Calculated properties

Crystal & Space group & Case & Theory & Remark & Result & experimental value \\
\hline
ZrMoGe & Pnma & - & r2SCAN with the coupling to phonons & - & Sommerfeld coefficient γ (r2SCAN, SOC-corrected where applicable) 3.67 mJ/(mol K²) & - \\
chalcopyrite CuGaTe2 & I-42d & - & r2SCAN+rVV10 & - & calculated density 5.98 g cm⁻³; ΔE vs. competing phases -34 meV/atom; cohesive energy per atom 3.35 eV atom⁻¹ & density = 5.99 g/cm³ (chalcopyrite), cohesive energy = 3.239 eV per atom (heat of atomization) \\
Tl$_{2}$Pt$_{2}$O$_{7}$ pyrochlore & - & - & r2SCAN & - & cell volume per atom 12.0 Å³/atom & - \\
PbPtSe & P2$_{1}$3 & - & HSE06 & - & calculated smallest valence-to-conduction band separation at the same k-point 0.38 eV & - \\
Fe$_{4}$O$_{5}$ & Cmcm & - & r2SCAN+U & - & cell volume per atom 10.0 Å³/atom & volume = 9.94 Å³/atom (diffraction) \\
Cr$_{2}$F$_{5}$ & C2/c & - & r2SCAN+U+rVV10 & - & maximum local magnetic moment 3.06 μB; magnetization 0.00 T; lowest energy among non-FM spin configurations, referenced to FM -8 meV per magnetic atom & ordered moment = 3.59 μB (for Cr, 2 K, neutron powder diffraction) \\
Ni$_{3}$(O$_{2}$)$_{4}$ & R$\bar{3}$ & - & r2SCAN & - & cell volume per atom 9.1 Å³/atom & - \\
Ag2ZnSiS4 & I-4 & temperature: 100 & r2SCAN & - & largest eigenvalue of κ$_{lat}$ (r2SCAN, phonon BTE, T = 100 K) 2.79 W m-1 K-1; isotropic average of the lattice thermal conductivity tensor at 100 K without isotopic disorder (phonon Boltzmann equation, r2SCAN meta-GGA) 2.70 W m-1 K-1; r2SCAN BTE 4ph share of heat-carrying phonon scattering at T = 100 K 18.2 %; phonon mean free path at 50% cumulative lattice thermal conductivity at 100 K (BTE, r2SCAN) 52.3 nm; lattice contribution to the thermal conductivity along a at 100 K (Boltzmann transport, r2SCAN functional) 2.79 W m-1 K-1; lattice contribution to the thermal conductivity along b at 100 K (Boltzmann transport, r2SCAN meta-GGA) 2.79 W m-1 K-1 & - \\
EuGd$_{2}$Te$_{4}$ & P2/m & temperature: 300, mass of: Eu, mass: 40.1 & Boltzmann equation in the hybrid HSE06, with Eu's mass set to 40.1 & without scattering by spins & average lattice thermal conductivity at 300 K from the Boltzmann transport equation (HSE06, mass of one element changed) 2.52 W m-1 K-1; phonon thermal conductivity κ$_{ph}$ in the best heat-conducting direction at 300 K from HSE06 Boltzmann transport, with the mass of one atomic species altered 3.34 W m-1 K-1; lowest directional κ$_{L}$ at 300 K from the HSE06 phonon Boltzmann transport equation with one element's mass modified 1.54 W m-1 K-1; κ$_{L}$,max/κ$_{L}$,min at 300 K (HSE06 phonon BTE, mass of one element altered) 2.17; average isotopically pure lattice thermal conductivity at 300 K (BTE, HSE06, atomic mass of one element changed) 2.56 W m-1 K-1; a-axis lattice thermal conductivity at 300 K (BTE, HSE06, atomic mass of one element modified) 2.56 W m-1 K-1 & - \\
ordered ZnSe$_{0.75}$S$_{0.25}$ & I$\bar{4}$2m & temperature: 300 & r2SCAN+rVV10 & - & largest eigenvalue of κ$_{lat}$ (r2SCAN, phonon BTE, T = 300 K) 18.33 W m-1 K-1; isotropic average of the lattice thermal conductivity tensor at 300 K without isotopic disorder (phonon Boltzmann equation, r2SCAN meta-GGA) 18.23 W m-1 K-1; r2SCAN BTE 4ph share of heat-carrying phonon scattering at T = 300 K 15.5 %; phonon mean free path at 50% cumulative lattice thermal conductivity at 300 K (BTE, r2SCAN) 294.0 nm; lattice contribution to the thermal conductivity along a at 300 K (Boltzmann transport, r2SCAN functional) 17.10 W m-1 K-1; lattice contribution to the thermal conductivity along b at 300 K (Boltzmann transport, r2SCAN meta-GGA) 17.10 W m-1 K-1 & - \\
InGeTe$_{3}$ & P$\bar{3}$1m & - & HSE06 & - & smallest HSE06 direct gap between the first and second conduction bands near the band edge (up to 5 eV) 0.10 eV & - \\
TiW2O8 & C2/c & - & r2SCAN & - & energy separation to the next conduction band at the CBM 0.51 eV; minimum splitting between the top two valence bands near the VBM 0.02 eV; smallest principal effective mass of holes 1.82 m₀; effective hole mass m$_{h}$* along the direction of largest mass 5.28 m₀; abs(E$_{v}$↑ − E$_{v}$↓) 0.00 eV; separation ΔE between the top valence band and the next lower band at the hole band edge 0.12 eV & - \\
Zr$_{4}$In$_{2}$N & I4$_{1}$/amd & - & PBEsol & - & calculated density 7.61 g cm⁻³; ΔE vs. competing phases 34 meV/atom; density of states at the Fermi level 0.45 per eV per atom & - \\
SnCuY3Se7 & P63 & - & HSE06 & - & calculated band gap 1.96 eV & - \\
Ta$_{5}$W & C2/m & (201) slab & r2SCAN+rVV10 & - & surface energy σ 3.17 J/m² & - \\
Ba3Pt2 & R-3 & - & r2SCAN & - & mean interband contribution to Im ε between 800 and 2500 nm 24.5; ⟨σ$_{abs}$⟩/V over the 700–1350 nm band for a small sphere in H₂O 10.8 μm² per μm³; ⟨σ$_{abs}$⟩/V over the 400–700 nm band for a small sphere in H₂O 17.3 μm² per μm³ & - \\